Calculations on Cu3Sn (space group P63/mmc) with PBE yield a ΔEf of 0.00 eV per atom. In experiments on Cu3Sn (phase not stated), the formation enthalpy is -30.1 kJ/mol, or -0.0781 eV/atom.
Calculations on α-Ti (space group P63/mmc) with PBE yield a lattice parameter a of 2.938 Å and a lattice parameter c of 4.655 Å. In experiments on it, a = 2.95, c = 4.65 Å (α (hcp)).
Calculations on SrAs2O6(11-20) surface (space group P-31m) (9.8 Å thick) with PBE yield an E_vac − E_VBM of 7.39 eV.
Calculations on HfZr7N8 (space group C2/m) with r2SCAN yield a ΔEf of -1.99 eV per atom.
Calculations on CaHgF4 (space group Cmmm) with PBEsol yield a ΔEf of -2.64 eV per atom.
Calculations on the (10-10) surface of hcp Cd (space group P63/mmc) (7.6 Å film) with CHGNet 0.3.0 (machine-learned potential) yield a surface energy γ of 0.19 J/m². In the lab, Cd (phase not stated) shows a mean surface energy of 0.67 J/m² (573 K).
With HSE06@PBE, we obtain for ordered Ge0.25Si0.75 (space group R3m) a calculated smallest valence-to-conduction band gap at the same k-point of 1.760 eV.
With MACE-MPA-0 (machine-learned potential), we obtain for Ba2SnTiO6 (space group P4/mmm) an elastic tensor component C44 of 96.18 GPa.
Calculations on the neutral point defect V_Se (site 4 of 5) in a sheet of In4Ga2Se5S (36 atoms per supercell) with PBE (remark: doubtful) yield an E_vac − E_VBM of 5.67 eV.
With revPBE, we obtain for ordered Hf0.5Zr0.5Si (space group P21/c) a density of states N(E) averaged over approximately EF ± 0.4 eV of 0.290 states/eV per atom.
Calculations on AlNO4(100) surface (space group P21) (11.6 Å thick) with PBEsol yield an E_vac − E_CBM of 4.90 eV.
Calculations on the (111) surface of cubic Ag2O (space group Pn-3m) (10.9 Å film) with WC yield a surface energy γ of 0.65 J/m².
Calculations on RbAuO2(100) surface (space group Cmcm) (7.1 Å thick) with PBEsol yield an avg. NN distance rNN of 2.177 Å, a vertical distance between the film's topmost and bottommost nuclei of 4.626 Å and a minimum distance between any two atoms of 2.004 Å.
With WC, we obtain for In substituting for Ge (site 6 of 8) in Ge2Si (space group P3m1) (12.5% In) (remark: doubtful) a total spin magnetic moment of the cell of 0.064 μB and a maximum local spin moment of 0.018 μB.
With MACE-MPA-0 (machine-learned potential), we obtain for the point defect Sn_In in LaCu2InO4 (space group P-1) (1 out of 4) a substitutional energy of 0.06 eV.
With HSE06@PBE, we obtain for the point defect I_Cl in a sheet of ZrNCl (1 out of 8) (remark: doubtful) an E_vac − E_VBM of 7.04 eV.
With PBE, we obtain for a neutral Ga-on-P antisite (site 2 of 6) in Ga5AlP6 (space group P3m1) (36-atom cell) (remark: doubtful) a total spin magnetic moment of the cell of 0.118 μB and a maximum local spin moment of 0.009 μB.
Calculations on NbCrGe(10-10) surface (space group P-62m) (5.8 Å thick) with PBEsol (remark: doubtful) yield a surface energy γ of 2.77 J/m².
Calculations on ScAl2N3(10-10) surface (space group P-3m1) (9.1 Å thick) with PBE yield an E_vac − E_CBM of 2.82 eV.
Calculations on ordered Ge0.5Si0.5O2(100) surface (space group Pmn21) (5.6 Å thick) with PBE0@PBE yield a calculated energy gap of 5.53 eV.
Calculations on the neutral point defect Fe_Bi in rhombohedral BiFeO3 (space group R3c) (30 atoms per supercell) with PBE+U yield a total spin magnetic moment of the cell of 5.001 μB and a maximum local spin moment of 4.231 μB.
With PBE, we obtain for delafossite CuInO2(10-10) surface (space group R-3m) (6.8 Å thick) a surface energy γ of 1.20 J/m².
Calculations on the point defect Cr_Fe (next to 6 Fe and 2 Mn) in MnFe5 (space group P-3m1) (20% Cr doping) with AM05 (remark: doubtful) yield a density of states N(E) averaged over approximately EF ± 0.4 eV of 0.953 states/eV per atom, a spin polarisation near the Fermi level of 7.52 %, a total spin magnetic moment of the cell of 8.467 μB and a maximum local spin moment of 2.008 μB.
With PBE0@PBE, we obtain for an isolated sheet of In4TeSe2S (space group Pm) (layer count 1) a calculated smallest valence-to-conduction band gap at the same k-point of 2.823 eV.
Calculations on the point defect Se_As (1-fold site) in RbHg4As3 (space group P4/mmm) (16.7% Se doping) with PBE yield a lattice parameter a of 5.287 Å, a lattice parameter c of 8.342 Å, a mean dopant–nearest-neighbour distance of 2.433 Å and a ΔV_atom/V_atom of 5.292 %.
With r2SCAN, we obtain for an isolated sheet of MoSeTe (space group P63mc) (layer count 1) (remark: doubtful: it includes the strain energy of another functional's geometry) a ΔEf of -0.47 eV per atom.
Calculations on Au substituting for Ir (site 2 of 2) in VIr3 (space group I4/mmm) (1 in 24) with AM05 yield a density of states N(E) averaged over approximately EF ± 0.4 eV of 0.800 states/eV per atom.
Calculations on Sn2SiGeO8 (space group Pmmm) with r2SCAN yield a lattice parameter a of 3.002 Å, a unit-cell edge length b of 6.398 Å, a lattice parameter c of 6.521 Å, a volumetric mass density of 6.181 g/cm^3, an avg. NN distance rNN of 1.901 Å and an average distance d_avg from Sn to the 6 nearest atoms of 2.012 Å.
With PBE, we obtain for Ta2O5 (space group Pmmn) a calculated smallest valence-to-conduction band gap at the same k-point of 2.914 eV. In experiments on Ta2O5 (Amm2), the band gap is 4.0 eV (powder, diffuse reflectance).
With PBEsol, we obtain for Sc3AlO6 (space group R3) a ΔEf of -3.47 eV per atom.
Calculations on Zn2GaAl3O8 (space group R-3m) with SevenNet-0 (machine-learned potential) yield an elastic tensor component C44 of 70.29 GPa.
Calculations on ordered In0.5Ga0.5N (space group Cm) with GFN1-xTB (tight binding) yield an atomic volume of 14.9 Å3/atom.